{"compound": "Cs2ZnCl2F2", "space_group": "Cmcm", "method": "r2SCAN+rVV10", "E_form [eV per atom]": -2.42}
{"compound": "TlFe4Te5", "space_group": "Pmm2", "method": "r²SCAN", "net magnetization [μB per atom]": 0.00}
{"compound": "CsEuNb2O7", "space_group": "Pmm2", "method": "r²SCAN", "E_form [eV per atom]": -2.91}
{"compound": "NaBiV2O6", "space_group": "I4mm", "method": "PBEsol", "computed smallest valence-to-conduction band separation at the same k-point [eV]": 0.21}
{"compound": "SrBi2", "space_group": "Cmcm", "method": "r²SCAN", "net magnetization [μB per atom]": 0.00}
{"compound": "KMgCrF6", "space_group": "R-3m", "method": "r2SCAN+U", "largest atomic magnetic moment [Bohr magnetons]": 2.38, "μ_0M_s [T]": 0.00, "energy of the lowest non-ferromagnetic order relative to the ferromagnetic state [meV per magnetic atom]": -18.7}
{"compound": "Cs2CrI4", "space_group": "P21/c", "method": "r2SCAN+rVV10", "mean atomic volume [A^3/atom]": 45.8}
{"compound": "CoCrO(PO4)", "space_group": "C2/c", "method": "r²SCAN", "mean atomic volume [A^3/atom]": 10.7}
{"compound": "Na3Sm2Ru3O12", "space_group": "P-1", "method": "HSE06", "mean atomic volume [A^3/atom]": 11.7}
{"compound": "γ-calcium orthosilicate", "space_group": "Pnma", "measured": "volume 13.81 Å³/atom (diffraction)", "method": "r²SCAN", "mean atomic volume [A^3/atom]": 13.7}
{"compound": "Co5F12", "space_group": "P-1", "method": "r2SCAN+U", "density [g cm⁻³]": 4.03, "formation energy ΔE_cp relative to the most competing phases [meV per atom]": 67, "total DOS at the Fermi energy [per eV per atom]": 0.47}
{"compound": "L12 HfPt3", "method": "r²SCAN", "bulk modulus [GPa]": 252}
{"compound": "Ta4MoOs3", "space_group": "Im-3m", "method": "PBE", "mean atomic volume [A^3/atom]": 16.3}
{"compound": "MgThSe3", "space_group": "Pnma", "method": "r2SCAN+rVV10", "bulk modulus [GPa]": 67}
{"compound": "Ca2EuPbO", "space_group": "P4/mmm", "method": "r2SCAN+rVV10", "net magnetization [μB per atom]": 0.00}
{"compound": "K2O (dipotassium monoxide)", "space_group": "I41/amd", "method": "HSE06", "computed energy band gap [eV]": 1.46}
{"compound": "BaCu2O2", "space_group": "I41/amd", "method": "PBE", "net magnetization [μB per atom]": 0.00}
{"compound": "Ta4Rh5Sb5", "space_group": "I-4", "method": "r²SCAN", "mean atomic volume [A^3/atom]": 20.6}
{"compound": "BaGe2 (barium digermanide)", "space_group": "Imma", "method": "r²SCAN", "formation energy ΔE_cp relative to the most competing phases [meV per atom]": 71, "total DOS at the Fermi energy [per eV per atom]": 0.40}
{"compound": "Na3MoO3N", "space_group": "Pmn21", "method": "PBE", "computed smallest valence-to-conduction band separation at the same k-point [eV]": 3.71}
{"compound": "Ge2SiO6", "space_group": "C2", "method": "r²SCAN", "computed energy band gap [eV]": 4.82}
{"compound": "ordered Sc0.5Al0.5N", "space_group": "R-3m", "system": "compare: mixture", "method": "LDA", "LDA equilibrium volume [A^3/atom]": 9.49, "LDA formation energy [eV per atom]": -1.865}
{"compound": "Rb2Al2Se3S", "space_group": "P-1", "method": "r2SCAN+rVV10", "E_form [eV per atom]": -1.38}
{"compound": "AgSbI4", "space_group": "P2/m", "method": "r2SCAN+rVV10", "mean atomic volume [A^3/atom]": 36.8}
{"compound": "Mn2MoO4", "space_group": "Fd-3m", "method": "r2SCAN+U", "computed smallest valence-to-conduction band separation at the same k-point [eV]": 2.11}
{"compound": "TaMnCoAl", "space_group": "F-43m", "method": "r²SCAN", "E_form [eV per atom]": -0.31}
{"compound": "La3Ir9Ge4Si2", "space_group": "P-62m", "method": "r²SCAN", "E_form [eV per atom]": -0.82}
{"compound": "beta-silver bismuth diselenide", "method": "r2SCAN+rVV10", "energy change ΔE on giving off solid Se [eV per atom]": 0.42, "first-step mass loss due to Se release [%]": 8.3}
{"compound": "Ca2Sc2S5", "space_group": "C2/m", "method": "PBE", "density [g cm⁻³]": 2.66, "formation energy ΔE_cp relative to the most competing phases [meV per atom]": 12, "E_coh [eV per atom]": 5.07}
{"compound": "K2RuH6", "space_group": "Fm-3m", "method": "r²SCAN", "Bader charge on H [e]": -0.42}
{"compound": "CuTaO3", "space_group": "R-3c", "method": "vdW-DF-cx", "density [g cm⁻³]": 8.82, "formation energy ΔE_cp relative to the most competing phases [meV per atom]": 70}
{"compound": "Sc2P", "space_group": "R-3m", "method": "r²SCAN", "density [g cm⁻³]": 3.06, "E_coh [eV per atom]": 4.88, "total DOS at the Fermi energy [per eV per atom]": 0.82}